PBE0@PBE predicts that lanthanum orthoniobate [No. 115] has a calculated energy gap of 4.08 eV. In experiments on LaNbO4 (C2/c), the optical gap is 4.35 eV (from a fit that allows for excitons, at an unstated temperature, by diffuse reflectance, on a powder).